Simulation summary

Compound	Symmetry	Functional	Estimated Ce³⁺ Stokes shift [eV]	Estimated spectral width of each of the two luminescence bands of trivalent cerium at 300 K [meV]
triclinic Sr₃P₄O₁₃	P1̄	an estimate of Ce³⁺'s light (r²SCAN+U ΔSCF and a learned potential's force constants)	0.34	230
rhombohedral KBa₃CaB₃N₆	R3̄m	an estimate of Ce³⁺'s light (PBEsol ΔSCF and a learned potential's force constants)	0.29	222